{"compound": "zincblende HfC", "method": "GW (G0W0@LDA)", "remark": "doubtful: the step to a band edge, which was taken from another method's bands, may not hold here", "computed electronic band gap [eV]": 0.70}
{"compound": "Mo6SbS8", "space_group": "R-3", "system": "+4.5% biaxial strain in the (0001) plane", "method": "DFT (LDA)", "atomic volume [Å³/atom]": 18.7}
{"compound": "ordered MgSn0.5Ge0.5O3", "space_group": "Cm, No. 8", "system": "(100) plane strained biaxially by -1.6%", "method": "DFT-PBEsol", "maximum first-shell bond length around germanium [Å]": 1.851, "strain perpendicular to the (100) plane [%]": 1.704}
{"compound": "WS2", "system": "free-standing 2D crystal, in-plane strain: -2%, biaxial", "method": "CHGNet 0.3.0 (machine-learned potential)", "E_strain [meV per atom]": 7.291, "mean normal membrane stress (tension positive) [N/m]": -1.995}
{"compound": "tetragonal PbTiO3", "method": "DFT-PBEsol", "energy difference ΔE with respect to the Pm-3m phase [meV per atom]": -17.79}
{"compound": "ordered In0.5Ga0.5N", "space_group": "P3m1, No. 156", "system": "cell parameters taken from InAlN2", "method": "GW (G0W0@PBE)", "computed electronic band gap [eV]": 0.74, "measured": "In0.5Ga0.5N (alloy, wurtzite, P63mc): band gap = 1.75 eV (film, 295 K, optical absorption)"}
{"compound": "ordered Mg0.5Zn0.5O", "space_group": "R-3m, No. 166", "system": "-1% axial strain in the [0001] direction", "method": "DFT-r2SCAN", "computed electronic band gap [eV]": 3.03, "measured": "Mg0.5Zn0.5O (alloy, P63mc): band gap = 4.5 eV (film)"}
{"compound": "HfNb4N5", "space_group": "I4/m", "system": "+4.5% shear strain between [001] and [100]", "method": "PET-OMAD-S (machine-learned potential)", "E_strain [meV per atom]": 5.961, "shear stress component [GPa]": 3.770}
{"compound": "Mg2Co3Ni3C2", "space_group": "P-4m2, No. 115", "system": "(001) plane strained biaxially by -3%", "method": "DFT (LDA)", "electronic DOS in a window of about ±0.2 eV centered on the Fermi energy [states/eV per atom]": 0.480, "E_strain [meV per atom]": 30.13, "mean in-plane stress σ_∥ (positive = tensile) [GPa]": -16.71}
{"compound": "alpha′-Ag3In", "space_group": "Pm-3m, No. 221", "method": "revTPSS", "electronic DOS in a window of about ±0.2 eV centered on the Fermi energy [states/eV per atom]": 0.286, "average band velocity magnitude at E_F [10⁵ m/s]": 12.55}
{"compound": "ordered Ga0.5Al0.5N", "space_group": "R3m, No. 160", "method": "PW91", "atomic volume [Å³/atom]": 11.4}
{"compound": "RbFePBr", "space_group": "Cc, No. 9", "method": "revPBE", "remark": "doubtful", "formation energy per atom [eV atom⁻¹]": -0.49}
{"compound": "CuO", "space_group": "P42/mmc, No. 131", "method": "DFT-r2SCAN", "electronic DOS in a window of about ±0.2 eV centered on the Fermi energy [states/eV per atom]": 0.531, "average band velocity magnitude at E_F [10⁵ m/s]": 3.092}
{"compound": "LiBiHfTiO6", "space_group": "F-43m, No. 216", "method": "MACE-MPA-0+D3(BJ) (machine-learned potential)", "atomic volume [Å³/atom]": 12.5}
{"compound": "ordered MgZr0.5Ti0.5O3", "space_group": "P4/mmm, No. 123", "method": "DFT-PBE", "formation energy per atom [eV atom⁻¹]": -2.48}
{"compound": "ScCdInO4", "space_group": "Imma, No. 74", "system": "-3% axial strain in the [100] direction", "method": "DFT-PBE", "remark": "doubtful", "m_h* (harmonic average over directions) [m0]": 1.339}
{"compound": "TaSbSe5", "space_group": "I4mm", "method": "MACE-MPA-0 (machine-learned potential)", "minimum optical phonon frequency ω_min at the Γ point (imaginary modes negative) [cm-1]": -40.58}
{"compound": "MgTiO3", "space_group": "C2/m", "system": "+3% biaxial strain in the (001) plane", "method": "MACE-MPA-0+D3(BJ) (machine-learned potential)", "E_strain [meV per atom]": 15.03, "mean in-plane stress σ_∥ (positive = tensile) [GPa]": 6.853}
{"compound": "Fe3GaO6", "space_group": "R3", "system": "-1% biaxial strain in the (0001) plane", "method": "DFT-PBE", "maximum spin magnetic moment on a single atom [μ_B]": 3.758, "E_strain [meV per atom]": 2.530, "mean in-plane stress σ_∥ (positive = tensile) [GPa]": -3.598}
{"compound": "Li7SbO6", "space_group": "R3", "system": "+3.6% shear strain between [1-100] and [11-20]", "method": "DFT-PBEsol", "CBM effective mass [m0]": 0.65}
{"compound": "Rb2VPAs", "space_group": "Immm", "system": "at 3 GPa", "method": "DFT-PBE", "density of states at the Fermi energy [states/eV per atom]": 0.398, "near-E_F spin polarization [%]": 30.76, "maximum spin magnetic moment on a single atom [μ_B]": 1.671}
{"compound": "Zr4AlN3", "space_group": "P63/mmc, No. 194", "method": "DFT-PBE", "formation energy per atom [eV atom⁻¹]": -1.45}
{"compound": "RhNiAl2", "space_group": "P4/mmm", "system": "-3.6% biaxial strain in the (001) plane", "method": "DFT-PBE", "remark": "without LO-TO splitting", "highest optical phonon frequency at Γ [cm-1]": 364}
{"compound": "SrPdZnGe2", "space_group": "I-4m2, No. 119", "system": "+3% axial strain in the [100] direction", "method": "LDA (VWN)", "electronic DOS in a window of about ±0.2 eV centered on the Fermi energy [states/eV per atom]": 0.350}